Calculated properties

formula	symmetry	method	result	experiment
InSe	P63mc	HSE06	calculated E_g^dir 1.17 eV	InSe (layered): smallest direct gap = 1.42 eV (optical)
CuGa3P2Se2	P-4m2, No. 115	HSE06	calculated E_g^dir 1.55 eV; calculated fundamental gap including spin–orbit effects 1.50 eV; volumetric mass density 4.81 g/cm³; decomposition energy (negative if stable) 9 meV/atom	-
Sb2TeS2	R-3m	HSE06	calculated E_g^dir 1.26 eV	-
Tl2Pt3SnS6	P-3m1, No. 164	HSE06	calculated E_g^dir 1.88 eV	-
diamond cubic silicon	-	HSE06+D3	calculated E_g^dir 3.33 eV; volumetric mass density 2.38 g/cm³; decomposition energy (negative if stable) 0 meV/atom	smallest direct gap = 3.5 eV (298 K, at zone centre), density = 2.33 g/cm³ (bulk)
double perovskite lanthanum magnesium titanate	-	HSE06	calculated E_g^dir 5.01 eV; calculated fundamental gap including spin–orbit effects 4.99 eV; volumetric mass density 6.10 g/cm³; decomposition energy (negative if stable) -7 meV/atom	-
alpha-zirconium sulfate	-	HSE06	calculated E_g^dir 5.54 eV	-
aluminum nitride	F-43m, No. 216	HSE06	calculated E_g^dir 5.58 eV; volumetric mass density 3.27 g/cm³; decomposition energy (negative if stable) 26 meV/atom	AlN (F-43m): smallest direct gap = 5.93 eV (film, spectroscopic ellipsometry); AlN (wurtzite, P63mc): density = 3.3 g/cm³ (298 K)
Ba2GeP2	P21/c, No. 14	HSE06	calculated E_g^dir 1.19 eV; calculated fundamental gap including spin–orbit effects 0.94 eV; volumetric mass density 4.57 g/cm³; decomposition energy (negative if stable) -11 meV/atom	-
YScO2(O2)	Cm	HSE06	calculated E_g^dir 5.62 eV; calculated fundamental gap including spin–orbit effects 5.44 eV	-
Ga8SiO14	Pmc21, No. 26	HSE06	calculated E_g^dir 4.06 eV; calculated fundamental gap including spin–orbit effects 4.06 eV	-
I-copper tungsten sulfide	-	vdW-DF-cx	calculated E_g^dir 1.75 eV	-
Ca3Nb2O8	R-3m, No. 166	r²SCANh	calculated E_g^dir 5.72 eV; volumetric mass density 3.86 g/cm³; decomposition energy (negative if stable) 122 meV/atom	Ca3Nb2O8 (phase not stated): density = 4.23 g/cm³
chalcopyrite silver gallium selenide	-	HSE06	calculated E_g^dir 1.39 eV; volumetric mass density 5.54 g/cm³; decomposition energy (negative if stable) -64 meV/atom	band gap = 1.7 eV (optical absorption edge), density = 5.84 g/cm³ (chalcopyrite, X-ray)
Y3GaO6	Cmc21, No. 36	HSE06	calculated E_g^dir 5.57 eV; calculated fundamental gap including spin–orbit effects 5.44 eV	band gap = 5.49 eV (powder, UV-visible absorption)
Co2Si-type distrontium germanide	-	HSE06	calculated E_g^dir 0.79 eV	-